DFT results

formula, symmetry, system, theory, bulk modulus [GPa], observed
Be2TeS, P-4m2, -, PBEsol, 74, -
aluminum antimonide (AlSb), -, uniaxially strained by +2.25% along [111], PBEsol, 51, unstrained AlSb (F-43m): bulk modulus 58.2 GPa
hexagonal-diamond germanium, -, pressurized to 3 GPa, PBEsol, 82, Ge (Fd-3m): bulk modulus 74 GPa (ultrasonic transit times to 6 GPa)
3R-copper gallium oxide, -, pressurized to 10 GPa, PBEsol, 210, "CuGaO2 (delafossite, R-3m) at ambient pressure: bulk modulus 202 GPa (powder)"